Relaxed structures from a DFT study of interstitial N in La2O3 (Ia-3)

They can include metastable forms and reference structures, such as a clean host or a free molecule. Learned potentials proposed many of the starting structures, and made any amorphous part.

A periodic cell (La64NO96, charge +3), relaxed in r2SCAN with forces of up to 0.19 eV/Å left:
161
Lattice="-11.3787 -11.3787 0 -11.3787 0 -11.3787 0 -11.3787 -11.3787" pbc="T T T"
O -12.906 -12.87 -21.581
O -15.9 -15.499 -21.299
O -18.527 -18.236 -21.187
O -10.154 -12.142 -20.672
La -14.563 -17.094 -19.91
La -13.855 -11.382 -19.913
N -10.881 -11.379 -19.92
La -17.056 -14.224 -19.596
O -10.16 -10.626 -19.156
O -18.52 -15.921 -18.651
O -15.563 -12.547 -18.658
O -18.248 -21.154 -18.523
O -15.903 -18.664 -18.534
O -12.52 -13.008 -18.46
O -21.205 -18.675 -18.278
O -15.475 -15.619 -18.224
O -12.907 -9.887 -18.249
La -14.206 -19.588 -17.066
La -17.047 -17.061 -17.076
La -19.893 -14.546 -17.07
La -14.253 -13.938 -17.048
La -8.449 -8.786 -16.979
La -11.357 -5.686 -17.035
La -11.519 -11.406 -16.895
O -15.468 -21.295 -15.895
O -18.669 -18.538 -15.911
O -12.951 -15.614 -15.899
O -9.828 -12.819 -15.94
O -15.455 -9.918 -15.917
O -10.194 -9.784 -15.698
O -12.535 -18.657 -15.604
O -18.212 -15.497 -15.607
O -15.895 -12.972 -15.611
O -12.532 -7.278 -15.607
O -15.606 -18.229 -15.482
O -21.276 -15.916 -15.476
O -9.898 -15.905 -15.481
O -7.132 -10.189 -15.478
O -12.846 -12.551 -15.444
La -17.032 -19.905 -14.52
La -11.358 -14.262 -14.53
La -19.574 -17.067 -14.223
La -13.895 -17.069 -14.221
La -14.553 -11.367 -14.215
La -8.837 -11.391 -14.219
La -3.179 -11.391 -14.232
La -13.884 -5.691 -14.222
La -11.365 -19.875 -13.916
La -17.029 -14.231 -13.926
La -5.685 -14.231 -13.89
La -11.361 -8.528 -13.897
O -12.851 -21.584 -13.003
O -9.9 -18.234 -12.967
O -15.603 -15.906 -12.962
O -18.51 -12.568 -12.973
O -7.132 -12.531 -12.975
O -12.819 -10.211 -12.99
O -9.898 -6.841 -12.97
O -10.194 -12.965 -12.856
O -12.532 -15.478 -12.841
O -15.883 -9.795 -12.849
O -4.524 -9.79 -12.837
O -6.836 -7.259 -12.84
O -12.53 -4.101 -12.84
O -21.574 -12.972 -12.748
O -15.464 -12.841 -12.552
O -9.772 -9.916 -12.576
O -12.953 -18.522 -12.544
O -18.665 -15.596 -12.535
O -7.256 -15.605 -12.542
O -4.077 -12.842 -12.529
O -12.924 -7.15 -12.541
La -19.829 -13.972 -11.47
La -8.534 -19.578 -11.393
La -17.044 -17.078 -11.371
La -11.363 -17.04 -11.398
La -14.202 -14.547 -11.375
La -8.517 -13.896 -11.376
La -16.999 -11.37 -11.448
La -11.358 -11.389 -11.384
La -5.678 -11.385 -11.364
La -14.182 -8.862 -11.384
La -2.882 -8.822 -11.399
La -8.519 -8.21 -11.377
La -11.36 -5.694 -11.411
La -14.239 -3.187 -11.391
O -9.768 -15.608 -10.207
O -12.941 -12.846 -10.218
O -18.589 -9.92 -10.248
O -7.259 -9.913 -10.218
O -15.473 -7.166 -10.228
O -4.101 -7.142 -10.219
O -9.826 -4.085 -10.172
O -1.151 -9.745 -9.991
O -10.233 -18.633 -9.928
O -15.902 -15.476 -9.912
O -18.249 -12.982 -9.928
O -6.833 -12.963 -9.917
O -12.517 -9.793 -9.926
O -10.199 -7.234 -9.927
O -12.83 -15.914 -9.798
O -9.904 -12.544 -9.801
O -15.6 -10.234 -9.801
O -4.188 -10.216 -9.786
O -7.142 -6.839 -9.796
O -12.851 -4.584 -9.79
La -11.359 -14.229 -8.856
La -17.015 -8.484 -8.9
La -5.683 -8.541 -8.852
La -11.515 -3.024 -8.788
La -8.844 -17.072 -8.543
La -19.165 -11.378 -8.537
La -13.869 -11.381 -8.534
La -8.198 -11.38 -8.536
La -8.845 -5.69 -8.529
La -3.186 -5.667 -8.536
La -0.14 -8.355 -8.284
La -11.358 -8.534 -8.21
La -5.636 -2.895 -8.171
O -15.596 -12.53 -7.264
O -9.906 -10.222 -7.266
O -12.83 -6.847 -7.27
O -1.473 -6.795 -7.278
O -7.148 -4.522 -7.263
O -6.835 -9.799 -7.15
O -10.195 -15.526 -7.141
O -12.517 -12.968 -7.14
O -4.524 -7.263 -7.15
O -10.233 -4.129 -7.143
O -7.254 -12.847 -6.854
O -9.768 -7.153 -6.862
O -12.945 -9.912 -6.848
O -4.096 -4.217 -6.84
O -7.209 -1.459 -6.825
La -14.182 -13.902 -5.682
La -11.365 -11.37 -5.683
La -5.674 -11.377 -5.705
La -8.521 -8.866 -5.693
La -2.862 -8.193 -5.677
La -11.362 -5.72 -5.669
La -5.69 -5.694 -5.674
La -8.533 -3.181 -5.678
La -5.622 -0.013 -5.623
O -9.774 -12.842 -4.496
O -7.26 -7.153 -4.526
O -1.543 -4.232 -4.526
O -10.197 -9.793 -4.211
O -6.848 -4.092 -4.227
O -4.505 -1.586 -4.221
O -12.821 -12.548 -4.075
O -7.134 -10.226 -4.096
O -4.215 -6.846 -4.104
La -11.36 -14.228 -3.171
La -5.684 -8.526 -3.18
La -8.84 -11.368 -2.854
La -8.189 -5.688 -2.844
O -4.213 -4.532 -1.588
O -6.849 -7.289 -1.466
O -9.829 -9.939 -1.131
La -11.521 -11.347 -0.177
La -5.687 -5.689 -0.021

A periodic cell (La64NO96, charge -2, atomic moments summing to 0.7 μB), relaxed in r2SCAN:
161
Lattice="-11.3787 -11.3787 0 -11.3787 0 -11.3787 0 -11.3787 -11.3787" pbc="T T T"
La -22.641 -22.642 -22.618
O -12.963 -12.846 -21.56
O -15.908 -15.479 -21.294
N -21.218 -21.229 -21.226
O -18.539 -18.227 -21.143
La -14.555 -17.071 -19.919
La -13.922 -11.376 -19.917
La -11.278 -8.607 -19.716
La -17.073 -14.225 -19.585
O -18.219 -21.152 -18.551
O -18.524 -15.889 -18.64
O -15.627 -12.552 -18.648
O -15.89 -18.642 -18.527
O -12.553 -12.98 -18.514
O -9.9 -10.292 -18.508
O -21.152 -18.529 -18.233
O -15.485 -15.607 -18.232
O -12.966 -9.933 -18.225
La -14.223 -19.582 -17.071
La -17.074 -17.075 -17.08
La -19.918 -14.552 -17.07
La -14.228 -13.898 -17.072
La -11.391 -11.375 -17.067
La -8.545 -8.877 -17.084
O -15.475 -21.292 -15.909
O -18.648 -18.529 -15.912
O -12.961 -15.613 -15.928
O -9.794 -12.859 -15.894
O -15.481 -9.914 -15.932
O -12.549 -18.65 -15.615
O -18.225 -15.486 -15.613
O -15.921 -12.96 -15.618
O -10.221 -9.795 -15.575
O -12.532 -7.274 -15.613
O -15.609 -18.227 -15.488
O -21.293 -15.903 -15.48
O -9.918 -15.931 -15.471
O -12.856 -12.561 -15.47
O -7.154 -10.226 -15.493
La -17.076 -19.921 -14.57
La -11.378 -14.226 -14.564
La -19.583 -17.074 -14.236
La -13.898 -17.066 -14.23
La -14.547 -11.373 -14.244
La -8.867 -11.382 -14.238
La -3.16 -11.373 -14.211
La -13.894 -5.688 -14.232
La -11.379 -19.916 -13.896
La -17.067 -14.226 -13.906
La -5.688 -14.229 -13.898
La -11.376 -8.533 -13.903
O -12.846 -21.562 -12.956
O -15.613 -15.921 -12.969
O -18.505 -12.548 -12.984
O -7.154 -12.541 -12.981
O -12.83 -10.22 -12.978
O -9.913 -6.852 -12.973
O -9.931 -18.227 -12.945
O -12.572 -15.445 -12.869
O -15.869 -9.793 -12.867
O -4.559 -9.81 -12.862
O -21.561 -12.959 -12.839
O -10.224 -12.963 -12.847
O -6.849 -7.285 -12.849
O -12.535 -4.104 -12.844
O -18.651 -15.621 -12.56
O -15.445 -12.86 -12.584
O -12.963 -7.154 -12.554
O -12.98 -18.502 -12.546
O -7.277 -15.606 -12.531
O -4.107 -12.843 -12.536
O -9.789 -9.92 -12.542
La -11.375 -17.023 -11.402
La -14.232 -14.551 -11.382
La -19.916 -13.916 -11.38
La -8.534 -13.881 -11.388
La -17.023 -11.396 -11.39
La -11.379 -11.377 -11.391
La -5.7 -11.376 -11.388
La -14.212 -8.867 -11.391
La -2.873 -8.852 -11.394
La -8.541 -8.206 -11.387
La -11.381 -5.696 -11.384
La -5.699 -5.686 -11.382
La -14.211 -3.161 -11.374
La -8.636 -19.685 -11.239
O -18.41 -9.88 -10.316
O -9.795 -15.529 -10.227
O -12.966 -12.832 -10.231
O -7.3 -9.917 -10.232
O -15.469 -7.15 -10.232
O -4.133 -7.142 -10.219
O -9.788 -4.292 -10.24
O -10.304 -18.407 -9.883
O -15.932 -15.475 -9.926
O -18.215 -12.955 -9.944
O -6.854 -12.963 -9.918
O -12.515 -9.789 -9.927
O -1.376 -9.768 -9.893
O -10.229 -7.295 -9.923
O -12.862 -15.871 -9.799
O -9.921 -12.515 -9.801
O -15.53 -10.224 -9.804
O -4.299 -10.236 -9.794
O -7.167 -6.852 -9.805
O -12.855 -4.558 -9.816
O -9.896 -1.367 -9.755
La -11.383 -14.212 -8.874
La -17.04 -8.545 -8.884
La -5.703 -8.532 -8.874
La -11.391 -2.871 -8.85
La -19.652 -11.268 -8.667
La -8.877 -17.039 -8.544
La -13.88 -11.378 -8.538
La -8.209 -11.377 -8.541
La -8.869 -5.701 -8.539
La -3.174 -5.685 -8.534
La -11.375 -8.54 -8.207
La -5.718 -2.821 -8.207
O -15.6 -12.532 -7.286
O -9.918 -10.231 -7.286
O -12.835 -6.846 -7.284
O -1.485 -6.803 -7.267
O -7.156 -4.542 -7.283
O -10.226 -15.464 -7.153
O -12.539 -12.965 -7.153
O -6.856 -9.792 -7.165
O -4.539 -7.279 -7.162
O -10.213 -4.133 -7.142
O -12.961 -9.911 -6.853
O -9.792 -7.168 -6.854
O -7.287 -12.836 -6.85
O -4.114 -4.222 -6.844
O -7.248 -1.491 -6.812
La -11.386 -17.085 -5.72
La -14.226 -13.892 -5.692
La -11.378 -11.38 -5.69
La -5.69 -11.369 -5.698
La -8.535 -8.872 -5.693
La -2.818 -8.204 -5.727
La -11.368 -5.7 -5.684
La -5.692 -5.694 -5.692
La -8.525 -3.172 -5.694
La -5.711 -0.007 -5.72
O -9.807 -12.849 -4.546
O -7.281 -7.159 -4.531
O -1.589 -4.221 -4.529
O -10.234 -9.788 -4.272
O -6.842 -4.116 -4.223
O -4.525 -1.589 -4.227
O -12.842 -12.534 -4.104
O -7.145 -10.215 -4.122
O -4.226 -6.843 -4.111
La -11.372 -14.209 -3.16
La -5.691 -8.529 -3.165
La -8.855 -11.387 -2.853
La -8.208 -5.725 -2.812
O -4.226 -4.531 -1.589
O -6.83 -7.273 -1.464
O -9.767 -9.896 -1.316
La -5.713 -5.715 -0.005

A periodic cell (La64NO96, atomic moments summing to 0.7 μB), relaxed in r2SCAN:
161
Lattice="-11.3787 -11.3787 0 -11.3787 0 -11.3787 0 -11.3787 -11.3787" pbc="T T T"
O -12.972 -12.831 -21.595
O -15.894 -15.516 -21.313
O -18.505 -18.226 -21.202
La -14.546 -17.09 -19.916
La -13.896 -11.366 -19.914
La -17.044 -14.229 -19.597
La -11.369 -8.533 -19.597
O -18.508 -15.905 -18.662
O -15.592 -12.539 -18.65
O -9.926 -10.225 -18.643
O -18.255 -21.178 -18.515
O -15.918 -18.662 -18.513
O -12.542 -12.959 -18.529
O -21.145 -18.534 -18.252
O -15.471 -15.612 -18.233
O -12.957 -9.907 -18.235
La -14.227 -19.589 -17.062
La -22.716 -17.059 -17.095
La -17.062 -17.071 -17.068
La -19.885 -14.544 -17.081
La -14.222 -13.899 -17.065
La -17.047 -11.362 -17.064
La -11.395 -11.383 -17.072
La -5.704 -11.381 -17.063
La -8.543 -8.865 -17.066
O -15.5 -21.292 -15.911
O -18.662 -18.533 -15.913
O -12.962 -15.611 -15.909
O -9.799 -12.836 -15.912
O -15.441 -9.899 -15.893
O -12.54 -18.657 -15.601
O -18.227 -15.498 -15.606
O -15.913 -12.969 -15.603
O -10.255 -9.78 -15.589
O -12.524 -7.229 -15.608
O -15.609 -18.23 -15.476
O -21.273 -15.893 -15.498
O -9.913 -15.911 -15.486
O -12.843 -12.544 -15.48
O -7.17 -10.22 -15.478
La -17.078 -19.911 -14.552
La -11.378 -14.229 -14.554
La -19.602 -17.076 -14.236
La -13.893 -17.073 -14.22
La -14.566 -11.401 -14.202
La -8.87 -11.388 -14.219
La -3.174 -11.369 -14.229
La -11.369 -19.91 -13.895
La -17.073 -14.242 -13.895
La -5.704 -14.204 -13.904
La -11.4 -8.572 -13.932
O -12.841 -21.59 -12.968
O -9.903 -18.226 -12.97
O -15.614 -15.927 -12.965
O -18.546 -12.572 -12.963
O -7.163 -12.529 -12.96
O -14.372 -7.441 -13.016
O -9.991 -6.867 -12.984
O -21.59 -12.937 -12.855
O -12.852 -10.232 -12.937
O -12.529 -4.032 -12.873
O -12.538 -15.487 -12.846
O -10.207 -12.979 -12.839
O -15.999 -9.93 -12.827
O -4.533 -9.781 -12.847
O -6.886 -7.282 -12.845
O -9.816 -9.914 -12.56
O -12.954 -18.532 -12.538
O -18.677 -15.622 -12.548
O -7.238 -15.621 -12.531
O -15.496 -12.881 -12.527
O -4.11 -12.816 -12.539
N -13.177 -7.069 -12.493
La -8.517 -19.583 -11.39
La -11.37 -17.07 -11.384
La -14.224 -14.566 -11.377
La -19.937 -13.906 -11.394
La -8.512 -13.909 -11.377
La -17.113 -11.435 -11.364
La -11.366 -11.398 -11.368
La -5.693 -11.368 -11.385
La -2.847 -8.857 -11.386
La -8.566 -8.207 -11.384
La -16.983 -5.744 -11.428
La -5.706 -5.694 -11.382
La -11.375 -5.638 -11.386
La -14.225 -3.153 -11.394
La -14.315 -9.04 -11.263
O -9.786 -15.611 -10.229
O -12.958 -12.857 -10.219
O -18.682 -9.932 -10.203
O -7.297 -9.913 -10.231
O -4.116 -7.15 -10.238
O -9.835 -4.234 -10.25
O -15.48 -7.221 -10.148
O -10.202 -18.654 -9.928
O -15.917 -15.488 -9.92
O -18.28 -13.005 -9.906
O -6.831 -12.962 -9.917
O -12.505 -9.859 -9.862
O -1.16 -9.785 -9.923
O -10.245 -7.254 -9.93
O -12.834 -15.917 -9.797
O -9.898 -12.555 -9.791
O -4.23 -10.216 -9.8
O -7.175 -6.849 -9.802
O -12.842 -4.53 -9.818
O -9.936 -1.168 -9.798
O -15.656 -10.294 -9.725
La -11.364 -14.237 -8.867
La -5.697 -8.532 -8.881
La -11.399 -2.836 -8.862
La -17.098 -8.543 -8.836
La -8.832 -17.07 -8.559
La -19.608 -11.394 -8.527
La -13.872 -11.413 -8.499
La -8.194 -11.381 -8.531
La -8.883 -5.688 -8.544
La -3.175 -5.688 -8.542
La -11.371 -8.539 -8.201
La -5.696 -2.847 -8.207
O -15.608 -12.54 -7.262
O -9.897 -10.214 -7.272
O -12.838 -6.857 -7.269
O -1.444 -6.842 -7.29
O -7.18 -4.512 -7.311
O -10.178 -15.481 -7.173
O -12.517 -12.956 -7.157
O -6.832 -9.793 -7.154
O -4.523 -7.28 -7.195
O -10.238 -4.107 -7.162
O -7.243 -12.837 -6.852
O -4.106 -4.22 -6.858
O -12.952 -9.918 -6.828
O -9.777 -7.149 -6.849
O -7.278 -1.462 -6.843
La -14.221 -13.866 -5.711
La -11.354 -11.363 -5.686
La -8.502 -8.854 -5.677
La -2.833 -8.176 -5.706
La -11.376 -5.698 -5.684
La -5.718 -5.696 -5.736
La -8.543 -3.173 -5.698
O -1.512 -4.154 -4.645
O -9.757 -12.82 -4.539
O -7.255 -7.152 -4.517
O -10.193 -9.78 -4.224
O -4.23 -6.772 -4.24
O -6.857 -4.095 -4.243
O -4.525 -1.578 -4.226
O -12.83 -12.508 -4.11
O -7.105 -10.191 -4.09
La -11.346 -14.185 -3.201
La -5.594 -8.498 -3.151
La -2.553 -5.524 -2.999
La -8.831 -11.356 -2.847
La -8.186 -5.688 -2.846
O -4.216 -4.458 -1.623
O -6.824 -7.28 -1.475
O -9.788 -9.912 -1.163
La -11.38 -11.371 -0.01

A periodic cell (La64NO96, charge +2, atomic moments summing to 0.8 μB), relaxed in r2SCAN with forces of up to 0.26 eV/Å left:
161
Lattice="-11.3787 -11.3787 0 -11.3787 0 -11.3787 0 -11.3787 -11.3787" pbc="T T T"
O -12.933 -12.841 -21.569
O -15.906 -15.477 -21.294
O -18.53 -18.224 -21.18
O -10.145 -11.998 -20.695
La -14.555 -17.063 -19.903
La -13.941 -11.391 -19.9
La -11.491 -8.443 -19.659
La -17.105 -14.226 -19.592
N -10.285 -11.75 -19.367
O -9.985 -10.441 -19.076
O -15.661 -12.542 -18.653
O -18.555 -15.928 -18.646
O -18.197 -21.145 -18.524
O -15.902 -18.649 -18.537
O -12.71 -13.06 -18.486
O -21.203 -18.656 -18.262
O -15.527 -15.626 -18.228
O -12.928 -9.931 -18.247
La -14.22 -19.584 -17.066
La -17.083 -17.08 -17.08
La -19.921 -14.556 -17.067
La -11.38 -17.081 -17.046
La -14.31 -13.949 -17.035
La -11.49 -11.475 -17.008
La -8.491 -8.844 -17.021
La -11.373 -5.707 -17.047
O -15.466 -21.296 -15.877
O -18.702 -18.565 -15.919
O -12.98 -15.626 -15.89
O -9.832 -12.845 -15.92
O -15.49 -9.914 -15.925
O -10.227 -9.814 -15.703
O -12.55 -18.658 -15.595
O -18.228 -15.504 -15.606
O -15.944 -12.944 -15.592
O -12.548 -7.278 -15.607
O -15.631 -18.234 -15.482
O -21.295 -15.919 -15.474
O -9.913 -15.901 -15.482
O -12.859 -12.555 -15.476
O -7.15 -10.21 -15.49
La -17.061 -19.915 -14.528
La -11.387 -14.253 -14.54
La -19.593 -17.077 -14.228
La -13.917 -17.078 -14.215
La -14.552 -11.359 -14.241
La -8.87 -11.395 -14.234
La -3.171 -11.39 -14.204
La -13.891 -5.685 -14.219
La -11.377 -19.886 -13.897
La -17.048 -14.233 -13.92
La -5.691 -14.221 -13.891
La -11.37 -8.528 -13.911
O -12.849 -21.59 -12.954
O -9.911 -18.225 -12.966
O -15.621 -15.911 -12.957
O -18.518 -12.563 -12.973
O -7.158 -12.533 -12.979
O -12.828 -10.203 -12.989
O -9.915 -6.834 -12.962
O -10.221 -12.969 -12.852
O -15.881 -9.786 -12.857
O -12.549 -15.488 -12.84
O -4.54 -9.793 -12.839
O -6.855 -7.265 -12.84
O -12.542 -4.097 -12.828
O -21.585 -12.964 -12.725
O -15.458 -12.841 -12.566
O -9.79 -9.912 -12.578
O -12.971 -18.529 -12.533
O -18.686 -15.593 -12.533
O -7.267 -15.598 -12.543
O -4.103 -12.834 -12.517
O -12.931 -7.139 -12.536
La -16.997 -11.366 -11.456
La -11.478 -22.692 -11.442
La -8.532 -19.578 -11.387
La -11.378 -17.053 -11.389
La -5.692 -17.048 -11.391
La -14.217 -14.555 -11.375
La -19.842 -13.952 -11.443
La -8.538 -13.894 -11.379
La -11.376 -11.387 -11.39
La -5.713 -11.374 -11.373
La -14.185 -8.854 -11.389
La -2.893 -8.838 -11.381
La -8.546 -8.201 -11.374
La -11.37 -5.667 -11.384
La -5.69 -5.702 -11.368
La -14.233 -3.163 -11.377
O -18.554 -9.896 -10.278
O -9.786 -15.611 -10.209
O -12.959 -12.847 -10.218
O -7.296 -9.907 -10.214
O -15.463 -7.142 -10.229
O -4.127 -7.148 -10.214
O -9.82 -4.082 -10.169
O -10.245 -18.648 -9.93
O -15.909 -15.492 -9.914
O -18.213 -12.988 -9.942
O -6.864 -12.958 -9.92
O -12.523 -9.792 -9.926
O -1.215 -9.774 -9.935
O -10.223 -7.226 -9.917
O -12.844 -15.917 -9.794
O -9.927 -12.544 -9.802
O -15.592 -10.227 -9.809
O -4.25 -10.216 -9.783
O -7.17 -6.83 -9.793
O -12.842 -4.526 -9.764
La -11.375 -14.233 -8.857
La -17.004 -8.476 -8.903
La -5.718 -8.534 -8.848
La -11.487 -2.907 -8.764
La -19.154 -11.36 -8.555
La -8.871 -17.084 -8.536
La -13.878 -11.378 -8.534
La -8.229 -11.378 -8.533
La -8.874 -5.669 -8.526
La -3.187 -5.686 -8.534
La -11.379 -8.527 -8.204
La -5.635 -2.895 -8.172
O -15.589 -12.536 -7.264
O -9.927 -10.211 -7.263
O -12.842 -6.842 -7.263
O -1.481 -6.834 -7.28
O -7.157 -4.523 -7.267
O -10.223 -15.528 -7.142
O -12.522 -12.965 -7.139
O -6.872 -9.789 -7.145
O -4.534 -7.275 -7.146
O -10.249 -4.107 -7.133
O -9.79 -7.144 -6.854
O -7.308 -12.847 -6.85
O -12.959 -9.912 -6.843
O -4.092 -4.226 -6.839
O -7.177 -1.465 -6.822
La -14.187 -13.901 -5.678
La -11.371 -11.374 -5.679
La -5.724 -11.376 -5.69
La -8.546 -8.857 -5.682
La -2.861 -8.211 -5.681
La -5.695 -5.691 -5.677
La -8.539 -3.155 -5.693
La -5.622 -0.014 -5.629
O -9.789 -12.846 -4.479
O -7.27 -7.145 -4.529
O -1.554 -4.23 -4.521
O -10.224 -9.793 -4.208
O -6.857 -4.087 -4.231
O -4.499 -1.585 -4.212
O -12.826 -12.546 -4.075
O -7.168 -10.21 -4.081
O -4.223 -6.847 -4.105
La -11.371 -14.227 -3.152
La -5.697 -8.522 -3.176
La -8.864 -11.362 -2.83
La -8.203 -5.681 -2.849
O -4.221 -4.522 -1.583
O -6.852 -7.269 -1.463
O -9.823 -9.916 -1.133

A periodic cell (La64NO96, charge -1), relaxed in r2SCAN:
161
Lattice="-11.3787 -11.3787 0 -11.3787 0 -11.3787 0 -11.3787 -11.3787" pbc="T T T"
O -12.946 -12.842 -21.62
O -15.917 -15.475 -21.285
O -18.538 -18.228 -21.181
La -14.562 -17.062 -19.918
La -13.905 -11.381 -19.93
La -17.076 -14.215 -19.58
La -11.371 -8.545 -19.555
O -18.532 -15.896 -18.653
O -15.619 -12.536 -18.653
O -9.908 -10.259 -18.715
O -18.217 -21.179 -18.547
O -15.916 -18.65 -18.537
O -12.552 -12.978 -18.543
O -21.122 -18.486 -18.308
O -13.05 -9.925 -18.307
O -15.489 -15.604 -18.229
La -14.224 -19.577 -17.077
La -17.075 -17.066 -17.074
La -19.918 -14.553 -17.072
La -14.225 -13.886 -17.075
La -11.397 -11.342 -17.068
La -8.546 -8.849 -17.079
La -11.352 -5.736 -17.029
O -10.973 -8.992 -16.271
O -15.457 -21.289 -15.915
O -18.653 -18.526 -15.909
O -12.967 -15.602 -15.923
O -9.798 -12.904 -15.913
O -15.488 -9.91 -15.895
O -12.539 -18.649 -15.615
O -18.224 -15.481 -15.607
O -15.921 -12.957 -15.608
O -15.603 -18.218 -15.496
O -21.282 -15.907 -15.472
O -9.924 -15.929 -15.492
O -12.862 -12.535 -15.488
O -7.082 -10.238 -15.486
N -10.099 -9.916 -15.527
O -12.686 -7.109 -15.545
La -17.063 -19.916 -14.562
La -11.375 -14.213 -14.568
La -19.574 -17.07 -14.219
La -13.892 -17.058 -14.235
La -14.561 -11.376 -14.222
La -8.852 -11.37 -14.24
La -3.173 -11.375 -14.225
La -13.926 -5.643 -14.219
La -11.382 -19.906 -13.902
La -17.065 -14.222 -13.896
La -5.703 -14.209 -13.895
La -11.399 -8.512 -13.925
O -12.838 -21.592 -12.971
O -9.922 -18.225 -12.967
O -15.604 -15.912 -12.966
O -18.529 -12.535 -12.974
O -12.863 -10.199 -12.972
O -9.922 -6.834 -12.973
O -21.586 -12.956 -12.851
O -7.151 -12.54 -12.949
O -12.546 -15.483 -12.846
O -10.23 -12.969 -12.841
O -15.922 -9.79 -12.841
O -4.525 -9.788 -12.846
O -6.845 -7.278 -12.843
O -12.544 -4.073 -12.835
O -12.971 -18.529 -12.551
O -18.642 -15.606 -12.537
O -7.295 -15.597 -12.538
O -15.483 -12.845 -12.537
O -4.108 -12.827 -12.533
O -9.795 -9.92 -12.466
O -12.984 -7.126 -12.514
La -8.545 -19.581 -11.38
La -11.387 -17.068 -11.381
La -5.708 -17.052 -11.376
La -14.223 -14.558 -11.376
La -19.908 -13.894 -11.384
La -8.548 -13.879 -11.382
La -17.068 -11.378 -11.382
La -11.382 -11.367 -11.398
La -5.698 -11.368 -11.383
La -2.838 -8.863 -11.38
La -14.231 -8.849 -11.385
La -8.548 -8.207 -11.384
La -11.39 -5.683 -11.387
La -5.682 -5.698 -11.377
La -14.23 -3.161 -11.373
O -9.818 -15.59 -10.238
O -12.975 -12.845 -10.218
O -18.656 -9.917 -10.234
O -7.27 -9.906 -10.212
O -4.095 -7.153 -10.211
O -15.499 -7.143 -10.222
O -9.793 -4.224 -10.23
O -10.237 -18.656 -9.932
O -15.901 -15.498 -9.912
O -18.214 -12.976 -9.927
O -6.853 -12.953 -9.912
O -12.549 -9.786 -9.921
O -1.149 -9.787 -9.933
O -10.228 -7.266 -9.919
O -12.847 -15.914 -9.791
O -9.924 -12.531 -9.79
O -15.612 -10.217 -9.797
O -4.234 -10.214 -9.808
O -7.146 -6.847 -9.791
O -12.848 -4.522 -9.791
O -9.906 -1.168 -9.813
La -11.384 -14.222 -8.862
La -17.078 -8.533 -8.871
La -5.683 -8.531 -8.861
La -11.377 -2.838 -8.869
La -8.867 -17.052 -8.552
La -19.574 -11.388 -8.538
La -13.895 -11.376 -8.543
La -8.21 -11.374 -8.54
La -8.864 -5.686 -8.546
La -3.164 -5.697 -8.515
La -11.386 -8.531 -8.216
La -5.683 -2.853 -8.207
O -15.595 -12.546 -7.29
O -9.921 -10.213 -7.283
O -12.847 -6.845 -7.287
O -7.148 -4.539 -7.287
O -12.535 -12.948 -7.158
O -6.854 -9.785 -7.155
O -1.447 -6.846 -7.241
O -10.22 -4.111 -7.166
O -10.231 -15.473 -7.142
O -4.516 -7.282 -7.14
O -12.964 -9.908 -6.857
O -9.799 -7.152 -6.861
O -7.258 -1.472 -6.851
O -7.282 -12.831 -6.847
O -4.102 -4.23 -6.843
La -14.212 -13.89 -5.694
La -17.057 -11.371 -5.699
La -11.382 -11.373 -5.696
La -5.689 -11.366 -5.693
La -8.543 -8.858 -5.697
La -2.819 -8.203 -5.661
La -11.381 -5.684 -5.702
La -5.692 -5.698 -5.689
La -8.538 -3.175 -5.695
O -9.795 -12.836 -4.539
O -7.295 -7.151 -4.536
O -1.561 -4.184 -4.54
O -10.225 -9.788 -4.234
O -6.85 -4.105 -4.227
O -4.52 -1.587 -4.227
O -12.837 -12.518 -4.108
O -7.161 -10.215 -4.116
O -4.276 -6.837 -4.089
La -11.38 -14.215 -3.182
La -5.703 -8.527 -3.173
La -8.864 -11.375 -2.854
La -8.213 -5.684 -2.85
O -4.265 -4.491 -1.559
O -6.859 -7.264 -1.463
O -9.791 -9.909 -1.175
La -11.371 -11.371 -0.003

A periodic cell (La32NO48, charge -1), relaxed in r2SCAN with forces of up to 0.52 eV/Å left:
81
Lattice="0 0 -11.3787 0 11.3787 0 11.3787 0 0" pbc="T T T"
La 8.558 2.498 -11.364
La 2.839 3.171 -11.374
La 5.685 5.7 -11.369
La 2.803 8.829 -11.363
La 11.338 11.289 -11.37
La 5.696 11.357 -11.375
O 4.118 1.459 -10.226
O 7.289 4.229 -10.23
O 1.681 7.109 -10.104
O 9.702 9.919 -10.104
O 10.214 1.557 -9.9
O 1.161 4.103 -9.925
O 6.887 7.279 -9.931
O 4.545 9.783 -9.903
O 7.151 1.152 -9.784
O 4.243 4.515 -9.78
O 9.952 6.844 -9.819
O 1.48 10.267 -9.718
La 5.708 2.839 -8.876
La 0.019 8.534 -8.892
La 8.23 5.689 -8.555
La 8.852 0.003 -8.495
La 2.527 5.661 -8.502
La 3.201 11.375 -8.531
La 0.005 2.834 -8.219
La 5.699 8.521 -8.212
O 1.48 1.166 -7.272
O 9.922 4.522 -7.284
O 4.245 6.842 -7.268
O 7.147 10.2 -7.256
O 6.862 4.108 -7.171
O 4.555 1.595 -7.148
O 1.146 7.264 -7.127
O 10.239 9.774 -7.128
O 7.297 7.142 -6.862
O 9.821 1.462 -6.825
O 1.57 4.204 -6.827
O 4.123 9.904 -6.839
La 2.85 2.515 -5.701
La 8.542 3.159 -5.707
La 5.705 5.688 -5.7
La 11.372 5.678 -5.677
La 2.835 8.199 -5.687
La 8.55 8.847 -5.68
La 0.024 11.355 -5.68
La 5.705 11.367 -5.693
O 7.288 1.448 -4.534
O 4.113 4.224 -4.545
O 9.764 7.112 -4.533
O 1.63 9.929 -4.549
O 1.187 1.587 -4.23
O 10.215 4.058 -4.23
O 4.536 7.271 -4.228
O 6.853 9.781 -4.225
O 4.248 1.167 -4.116
O 7.124 4.485 -4.134
O 1.47 6.819 -4.097
O 9.913 10.217 -4.1
La 5.696 2.835 -3.172
La 11.346 8.488 -3.139
La 2.568 0.049 -2.867
La 3.187 5.68 -2.853
La 8.835 5.616 -2.84
La 8.216 11.364 -2.839
La 0.018 2.823 -2.485
La 5.69 8.529 -2.506
O 9.919 1.13 -1.577
O 1.481 4.537 -1.596
O 7.107 6.823 -1.593
O 4.268 10.233 -1.598
O 6.86 1.581 -1.461
O 4.545 4.098 -1.462
O 10.056 7.066 -1.526
O 1.308 9.941 -1.537
O 1.613 1.489 -1.172
O 4.084 7.147 -1.155
O 7.293 9.902 -1.162
O 9.833 4.169 -1.141
N 0.414 8.961 -0.864
La 0.06 5.783 -0.06
La 8.599 8.199 -0.044
